MnO (space group P42/mmc) by PBE (remark: not the ground state) -> volume per atom 12 Å^3/atom [expt.: MnO (Fm-3m): volume = 10.96 Å³/atom (diffraction)]